{"compound": "trigonal GaAlNP", "space_group": "P3m1", "system": "+1% biaxial strain in the (0001) plane", "method": "PBEsol", "remark": "without LO-TO splitting", "top zone-centre optical mode [cm^-1]": 542}
{"compound": "cubic TiSiO₄", "space_group": "F4̄3m", "method": "PBEsol", "remark": "doubtful", "hole effective mass (harmonic mean over directions) [m0]": 1.614}
{"compound": "ThCr2Si2-type LaPd₂As₂", "method": "r²SCAN", "electronic density of states near the Fermi level (within about 0.2 eV) [states/eV per atom]": 0.308}
{"compound": "Ge2InGa3S8", "space_group": "C222", "method": "PBE", "calculated band gap [eV]": 0.00}
{"compound": "tetragonal Ba₂ZrNbO₆", "space_group": "P4/mmm", "method": "MACE-MPA-0 (machine-learned potential)", "GH [GPa]": 76.98, "E_Hill [GPa]": 197.5, "Poisson's ratio (Voigt–Reuss–Hill average)": 0.283, "polycrystalline longitudinal elastic wave velocity vl [km/s]": 6.404, "transverse wave speed cT in a polycrystalline solid [km/s]": 3.525, "elastic-constant Debye temperature TD [K]": 475.7}
{"compound": "calcite-type SrCO₃", "system": "-1.5% uniaxial strain along [1-100]", "method": "r²SCAN", "strain energy [meV per atom]": 0.609, "longitudinal stress in uniaxial tension (+) or compression (−) [GPa]": -0.814}
{"compound": "tetragonal Ba₂CaWO₆", "space_group": "I4/m", "method": "PW91", "average volume per atom [Å^3/atom]": 15.1, "measured": "volume 14.81 Å³/atom (diffraction)"}
{"compound": "monoclinic ZrNbC", "space_group": "P2/m", "method": "PBE", "calculated band gap [eV]": 0.00}
{"compound": "zinc-blende CdSe", "method": "PBEsol+D3(BJ)", "average volume per atom [Å^3/atom]": 27.0, "measured": "CdSe (P63mc): volume 28.05 Å³/atom (diffraction)"}
{"compound": "Si8C3Ge5", "space_group": "Cm", "method": "AM05", "electronic density of states near the Fermi level (within about 0.4 eV) [states/eV per atom]": 0.160}
{"compound": "rhombohedral Ag₂TaNbO₆", "space_group": "R3", "system": "on the lattice of Na2TaNbO6", "method": "PBE", "average distance from each atom to its closest neighbor [angstrom]": 2.032, "⟨dNN⟩ (Ag site, 6-fold coordination) [angstrom]": 2.594}
{"compound": "GdYBr₆", "system": "atomically thin sheet, +1% biaxial strain in its plane", "method": "HSE06", "electron affinity [eV]": 3.01}